Cd2Zn3S3Se2 [R3m], on the lattice of Mg2Zn3S3Se2
functional: PBE+D3
calculated bandgap: 1.0 eV

CdF2 [P42/mnm]
functional: PBE+D3(BJ)
remark: doubtful
calculated bandgap: 2.9 eV
measured: CdF2 (Fm-3m): band gap 7.8 eV (an indirect gap, at an unstated temperature)

WTiN2 [P-3m1], on the lattice of WMoN2
functional: DFT-r2SCAN
calculated bandgap: 0.0 eV

VCo2NiSi2 [P21/m], -0.5% uniaxial strain along [001]
functional: LAK
calculated bandgap: 0.0 eV

Ga2Al5As7 [C2], +1.5% biaxial strain in the (100) plane
functional: DFT-PBEsol
calculated bandgap: 1.2 eV

PbZnSe2 [P3m1]
functional: TASK
calculated bandgap: 1.7 eV

Ga5YN6 [P3m1]
functional: DFT-PBE
calculated bandgap: 1.5 eV

alpha-quartz GeO2, +2.4% biaxial strain in the (0001) plane, other dimensions held
functional: r²SCAN+D3(BJ)
calculated bandgap: 3.7 eV
measured: unstrained GeO2 (hexagonal, quartz type, P3121): band gap 6.6 eV

IrCo2Ag [P4/mmm], on the lattice of TaCo2Ag
functional: LDA (VWN)
calculated bandgap: 0.0 eV

Tl2BrCl [P4/mmm]
functional: DFT-PBEsol
calculated bandgap: 1.6 eV

ZrWN2 [R-3m], on the lattice of ZrTiN2
functional: SCAN
calculated bandgap: 0.0 eV

Y2AlSi2 [Immm]
functional: DFT (LDA)
calculated bandgap: 0.0 eV

ordered In0.75Ga0.25S, two-dimensional crystal, -1% biaxial strain in its plane
functional: HSE03
calculated bandgap: 2.8 eV

ordered AgI0.5Br0.5 [Imma]
functional: DFT-PBE
calculated bandgap: 0.7 eV

tetragonal WO3 [P4/nmm], -4.5% biaxial strain in the (110) plane
functional: HSE06@PBE
calculated bandgap: 2.2 eV
measured: unstrained WO3 (P21/c): band gap 2.8 eV (approximate)

SnO2 [P42/nmc]
functional: DFT-r2SCAN
calculated bandgap: 1.3 eV
measured: SnO2 (rutile, P42/mnm): band gap 3.7 eV

IrCu3 [Cmmm], at 12 GPa
functional: DFT-PBEsol
calculated bandgap: 0.0 eV

CoCu [P63/mmc]
functional: r²SCAN+rVV10
calculated bandgap: 0.0 eV

Al3As2Sb [Imm2], -1% uniaxial strain along [010]
functional: HSE06@PBE
calculated bandgap: 1.7 eV

YGaN2 [Pmc21], on the lattice of InGaN2
functional: DFT-PBEsol
calculated bandgap: 1.7 eV

SnGeSi2O8 [Imm2], +0.5% uniaxial strain along [010]
functional: rSCAN
calculated bandgap: 3.4 eV

Lu2TaNbO8 [Immm], +1.2% uniaxial strain along [001]
functional: DFT-r2SCAN
calculated bandgap: 2.8 eV

TaSn2Se6 [P-3m1]
functional: r²SCAN+rVV10
calculated bandgap: 0.0 eV

Co2InNi [Cmmm]
functional: PW91
calculated bandgap: 0.0 eV

RuIrNiSi6 [P3m1]
functional: DFT-PBEsol
calculated bandgap: 0.0 eV

K2OsH5Br [I4mm]
functional: DFT-HSE06
remark: not the ground state
calculated bandgap: 1.7 eV

Sc2Ge2Te5 [P-3m1]
functional: RPBE
calculated bandgap: 0.7 eV

ZrTi3Si3Ge [Pm], +3.6% biaxial strain in the (001) plane, other dimensions held
functional: DFT-PBE
calculated bandgap: 0.0 eV

MgPbO2 [P4mm]
functional: DFT (LDA)
calculated bandgap: 1.8 eV

Ca2IrO4 [Cmce]
functional: DFT (LDA)
calculated bandgap: 0.0 eV

CdHgBr4 [C2/m]
functional: PBEsol0
calculated bandgap: 3.3 eV

ordered Sc0.75In0.25N [Pm-3m], -2.4% biaxial strain in the (001) plane
functional: mBJ
calculated bandgap: 1.1 eV